When Cs2KMoF6 (space group Fm-3m) is calculated with r²SCAN+U and HSE06, the high-frequency dielectric constant is 2.24, the ε_0 − ε_∞ is 4.96, the index of refraction is 1.50, the refractive index anisotropy (Δn) is 0.000, the optical reflectivity at photon energies below E_g is 0.039 and the high-frequency polarizability α_∞ is 13.7 Å³ per formula unit.
We ran hybrid DFT (HSE06) on Ba5SrO6 (space group C2/m) and found that its high-frequency dielectric constant is 3.62, its index of refraction is 1.90, its refractive index anisotropy (Δn) is 0.003, its optical reflectivity at photon energies below E_g is 0.097 and its high-frequency polarizability α_∞ is 27.5 Å³ per formula unit.
We ran DFT (r2SCAN) on HoMoO4F (space group P2_1/c, #14) and found that its high-frequency dielectric constant is 3.51, its ε_0 − ε_∞ is 6.37, its index of refraction is 1.87, its refractive index anisotropy (Δn) is 0.049, its optical reflectivity at photon energies below E_g is 0.092 and its high-frequency polarizability α_∞ is 10.5 Å³ per formula unit.
We ran hybrid DFT (HSE06) on Ag2MgNiF6 (space group Fm-3m, #225) and found that its high-frequency dielectric constant is 2.57, its index of refraction is 1.60, its refractive index anisotropy (Δn) is 0.000, its optical reflectivity at photon energies below E_g is 0.054 and its high-frequency polarizability α_∞ is 9.97 Å³ per formula unit.
We ran r²SCAN and HSE06 on YGaIrO6 (space group P-31c, #163) and found that its high-frequency dielectric constant is 6.04, its ε_0 − ε_∞ is 15.2, its index of refraction is 2.46, its refractive index anisotropy (Δn) is 0.288, its optical reflectivity at photon energies below E_g is 0.178 and its high-frequency polarizability α_∞ is 16.3 Å³ per formula unit.
We ran DFT (r2SCAN) on lithium hexafluorophosphate (LiPF6) (space group R-3, #148) and found that its high-frequency dielectric constant is 1.88, its ε_0 − ε_∞ is 3.13, its index of refraction is 1.37, its refractive index anisotropy (Δn) is 0.000, its optical reflectivity at photon energies below E_g is 0.025 and its high-frequency polarizability α_∞ is 4.64 Å³ per formula unit.
We ran hybrid DFT (HSE06) on ZnTiNb2O8 (space group P2, #3) and found that its high-frequency dielectric constant is 5.25, its index of refraction is 2.29, its refractive index anisotropy (Δn) is 0.212, its optical reflectivity at photon energies below E_g is 0.154 and its high-frequency polarizability α_∞ is 18.5 Å³ per formula unit.
We ran DFT (r2SCAN) on 10H-SiC (space group P3m1) and found that its high-frequency dielectric constant is 6.61, its ε_0 − ε_∞ is 3.33, its index of refraction is 2.57, its refractive index anisotropy (Δn) is 0.043, its optical reflectivity at photon energies below E_g is 0.194 and its high-frequency polarizability α_∞ is 3.21 Å³ per formula unit. Measurements on SiC (6-layer polytype, P63mc) find a size of the birefringence of 0.043 (at 589 nm, Thibault's sodium-light value). Measurements on SiC (F-43m) find an electronic permittivity of 6.52. Measurements on SiC (α, wurtzite, P63mc) find a refractive index of 2.65 (300 K).
When CrGeSe3 (space group P2_1/m, #11) is calculated with hybrid DFT (HSE06), the high-frequency dielectric constant is 12.8, the index of refraction is 3.58, the refractive index anisotropy (Δn) is 0.998, the optical reflectivity at photon energies below E_g is 0.318 and the high-frequency polarizability α_∞ is 20.7 Å³ per formula unit.
We ran r²SCAN and r²SCAN+rVV10 on Ta2Mo2O11 (space group R-3m, #166) (remark: has imaginary modes) and found that its high-frequency dielectric constant is 4.20, its index of refraction is 2.05, its refractive index anisotropy (Δn) is 0.146, its optical reflectivity at photon energies below E_g is 0.118, its high-frequency polarizability α_∞ is 28.2 Å³ per formula unit and its highest polar LO phonon frequency is 1061 cm^-1.
We ran hybrid DFT (HSE06) on C6H8MnN8O4 (space group Pnnm, #58) and found that its high-frequency dielectric constant is 2.44, its index of refraction is 1.56, its refractive index anisotropy (Δn) is 0.215, its optical reflectivity at photon energies below E_g is 0.048 and its high-frequency polarizability α_∞ is 21.9 Å³ per formula unit.
When BaCo2(PO4)2 (space group P2_1/c, #14) is calculated with hybrid DFT (HSE06), the high-frequency dielectric constant is 2.71, the index of refraction is 1.65, the refractive index anisotropy (Δn) is 0.038, the optical reflectivity at photon energies below E_g is 0.060 and the high-frequency polarizability α_∞ is 16.2 Å³ per formula unit.
When AgGaSeS (space group Cc, #9) is calculated with DFT (r2SCAN), the high-frequency dielectric constant is 6.93, the ε_0 − ε_∞ is 2.93, the index of refraction is 2.63, the refractive index anisotropy (Δn) is 0.081, the optical reflectivity at photon energies below E_g is 0.202 and the high-frequency polarizability α_∞ is 14.6 Å³ per formula unit.
We ran hybrid DFT (HSE06) on Ca2Pd(PO4)2 (space group C2/m, #12) and found that its high-frequency dielectric constant is 2.92, its index of refraction is 1.71, its refractive index anisotropy (Δn) is 0.136, its optical reflectivity at photon energies below E_g is 0.069 and its high-frequency polarizability α_∞ is 15.9 Å³ per formula unit.
We ran r²SCAN and r²SCAN+rVV10 on AlPS4 (space group I222) and found that its high-frequency dielectric constant is 4.00, its ε_0 − ε_∞ is 1.19, its index of refraction is 2.00, its refractive index anisotropy (Δn) is 0.316, its optical reflectivity at photon energies below E_g is 0.111 and its high-frequency polarizability α_∞ is 17.5 Å³ per formula unit.
When wurtzite-stannite Cu2MgSiSe4 is calculated with hybrid DFT (HSE06), the high-frequency dielectric constant is 6.33, the index of refraction is 2.52, the refractive index anisotropy (Δn) is 0.080, the optical reflectivity at photon energies below E_g is 0.186 and the high-frequency polarizability α_∞ is 26.8 Å³ per formula unit.
We ran r²SCAN and r²SCAN+rVV10 on YAgSnTe3 (space group P2_1/m, #11) (remark: has imaginary modes) and found that its high-frequency dielectric constant is 13.3, its index of refraction is 3.65, its refractive index anisotropy (Δn) is 0.471, its optical reflectivity at photon energies below E_g is 0.325, its high-frequency polarizability α_∞ is 34.5 Å³ per formula unit and its highest polar LO phonon frequency is 188 cm^-1.
We ran hybrid DFT (HSE06) on Sr2InSbSe5 (space group Cmc2_1, #36) and found that its high-frequency dielectric constant is 7.93, its index of refraction is 2.82, its refractive index anisotropy (Δn) is 0.381, its optical reflectivity at photon energies below E_g is 0.227 and its high-frequency polarizability α_∞ is 41.5 Å³ per formula unit.
We ran hybrid DFT (HSE06) on PbCo3(P2O7)2 (space group P21/c) and found that its high-frequency dielectric constant is 3.15, its index of refraction is 1.77, its refractive index anisotropy (Δn) is 0.037, its optical reflectivity at photon energies below E_g is 0.078 and its high-frequency polarizability α_∞ is 25.7 Å³ per formula unit.
When LaCOB (Ca4LaO(BO3)3) (space group Cm, #8) is calculated with hybrid DFT (HSE06), the high-frequency dielectric constant is 2.91, the index of refraction is 1.71, the refractive index anisotropy (Δn) is 0.033, the optical reflectivity at photon energies below E_g is 0.068 and the high-frequency polarizability α_∞ is 21.6 Å³ per formula unit.
When TlC3H2S (space group P-1) is calculated with DFT (r2SCAN), the high-frequency dielectric constant is 5.57, the ε_0 − ε_∞ is 8.42, the index of refraction is 2.36, the refractive index anisotropy (Δn) is 0.294, the optical reflectivity at photon energies below E_g is 0.164 and the high-frequency polarizability α_∞ is 15.0 Å³ per formula unit.
When MgZr4O9 (space group C2/m, #12) is calculated with DFT (r2SCAN), the high-frequency dielectric constant is 4.47, the ε_0 − ε_∞ is 13.3, the index of refraction is 2.11, the refractive index anisotropy (Δn) is 0.133, the optical reflectivity at photon energies below E_g is 0.128 and the high-frequency polarizability α_∞ is 21.1 Å³ per formula unit.
We ran r²SCAN and r²SCAN+rVV10 on C6H10N4O8S2Zn (space group P-1, #2) and found that its high-frequency dielectric constant is 2.65, its ε_0 − ε_∞ is 1.97, its index of refraction is 1.63, its refractive index anisotropy (Δn) is 0.158, its optical reflectivity at photon energies below E_g is 0.057 and its high-frequency polarizability α_∞ is 25.4 Å³ per formula unit.
We ran DFT (r2SCAN) on alpha-bismuth tantalate and found that its high-frequency dielectric constant is 5.35, its ε_0 − ε_∞ is 52.1, its index of refraction is 2.31, its refractive index anisotropy (Δn) is 0.063, its optical reflectivity at photon energies below E_g is 0.157 and its high-frequency polarizability α_∞ is 11.8 Å³ per formula unit.